Computed values

Co$_{5}$Se$_{4}$I$_{2}$ (space group P$\bar{3}$m1)
functional: r2SCAN+rVV10
volume per atom: 19.0 Å³ per atom

TiCu$_{2}$O$_{3}$ (space group Cm)
functional: HSE06
volume per atom: 11.8 Å³ per atom

IrK$_{2}$Rb$_{2}$O$_{4}$ (space group C2/m)
functional: r2SCAN
volume per atom: 20.0 Å³ per atom

Co$_{2}$K$_{5}$S$_{6}$ (space group C2/m)
functional: PBE
net magnetic moment μ: 0.00 μ_B/atom

Fe$_{2}$Y$_{2}$SrO$_{7}$ (space group P4$_{2}$/mnm)
functional: r2SCAN+U
highest magnetic moment on any atom: 3.87 μ_B
net magnetization: 0.00 T
energy of the lowest non-ferromagnetic order relative to the ferromagnetic state: -264 meV per magnetic atom

Rh2Ir3Si3 (space group Pbam)
functional: PBE
net magnetic moment μ: 0.00 μ_B/atom

MoMnRb$_{2}$Br$_{6}$ (space group P2/c)
functional: r2SCAN+U+rVV10
highest magnetic moment on any atom: 4.54 μ_B
net magnetization: 0.00 T
energy of the lowest non-ferromagnetic order relative to the ferromagnetic state: -63 meV per magnetic atom

ReV$_{6}$Sb (space group Pm$\bar{3}$)
functional: r2SCAN
calculated bandgap: 0.00 eV

GaLi$_{6}$Si (space group Cm)
functional: a learned potential, on a structure that the potential relaxed and DFT didn't
V$_{MLIP}$ (MLIP-relaxed geometry, not DFT-relaxed): 15.21 Å³ per atom
MLIP formation energy (MLIP-relaxed structure, no DFT relaxation): -0.242 eV per atom
MLP-predicted formation energy with respect to competing phases for a structure relaxed by the MLP only, without DFT: 26 meV/atom

Zr$_{2}$Ag$_{2}$F$_{11}$ (space group Cmmm)
functional: r2SCAN
ΔE$_{f}$: -3.04 eV per atom

Sn$_{2}$InI$_{5}$ (space group I4/mcm)
functional: r2SCAN+rVV10
net magnetic moment μ: 0.00 μ_B/atom

quadruple perovskite Mn$_{7}$NaO$_{12}$ (space group Im$\bar{3}$)
functional: r2SCAN
theoretical density: 5.13 g/cc
atomisation energy per atom: 4.96 eV per atom
Fermi-level density of states: 0.20 per eV per atom

BiLuO$_{2}$Se (space group P2$_{1}$/m)
functional: HSE06+D3
ΔE$_{f}$: -2.11 eV per atom

NiTl$_{3}$Cl$_{5}$ (space group I4/mcm)
functional: PBE
volume per atom: 30.0 Å³ per atom

K2PdF4 (space group I4/mmm)
functional: r2SCAN
theoretical density: 3.40 g/cc
energy above the lowest-energy combination of other phases: 13 meV/atom
atomisation energy per atom: 3.70 eV per atom

Bi$_{2}$Th (space group I4/mmm)
functional: r2SCAN+rVV10
volume per atom: 31.7 Å³ per atom
experiment: Bi2Th (P4/nmm): volume 31.27 Å³/atom (diffraction)

CrNdOS (space group P4/nmm), double counting: following, kelvin: 600
functional: PBEsol+DMFT at 600 K, paramagnetic
remark: 4f levels left out; 4f moments left out
DMFT bandgap E$_{g}$ in the PM phase: 1.4 eV
largest dynamically screened local magnetic moment along a single axis in the paramagnetic phase (DMFT): 4.5 μ_B
maximum DMFT instantaneous local moment √⟨m_z²⟩: 4.55 μ_B

YCo3B2 (space group P6/mmm), no spin
functional: r2SCAN
theoretical density: 7.45 g/cc
atomisation energy per atom: 5.50 eV per atom
Fermi-level density of states: 0.55 per eV per atom

Fe$_{2}$Mn$_{2}$CrB$_{5}$ (space group Cmcm)
functional: PBE
highest magnetic moment on any atom: 1.70 μ_B
net magnetization: 1.04 T
abs(P(E$_{F}$)): 16 %
energy of the lowest non-ferromagnetic order relative to the ferromagnetic state: 49 meV per magnetic atom

double perovskite TiNa$_{2}$TeO$_{6}$
functional: r2SCAN, harmonic
lowest Γ-point optical phonon frequency (r2SCAN, negative if imaginary): 117 cm^-1
highest q = 0 phonon frequency from the analytic part of the r2SCAN dynamical matrix: 852 cm^-1
ω$_{min}$ at cell-doubling q-points (r2SCAN, negative if imaginary): 86 cm^-1
phonon ω$_{min}$ (r2SCAN, negative if imaginary, else 0): 0 cm^-1
highest lattice vibrational frequency from the r2SCAN meta-GGA: 864 cm^-1
first moment of the normalized r2SCAN phonon density of states: 355 cm^-1

In3SeBr7 (space group P3m1)
functional: r2SCAN+rVV10
theoretical density: 4.99 g/cc
energy above the lowest-energy combination of other phases: 14 meV/atom
atomisation energy per atom: 2.86 eV per atom

Bi$_{2}$InAu$_{2}$ (space group P6$_{3}$/mmc), spin-paired calculation
functional: r2SCAN
volume per atom: 26.3 Å³ per atom

Be$_{2}$TlI$_{5}$ (space group P31m)
functional: PBE
ΔE$_{f}$: -0.57 eV per atom

Ni$_{2}$F$_{5}$ (space group C222$_{1}$)
functional: r2SCAN+U
ΔE$_{f}$: -2.02 eV per atom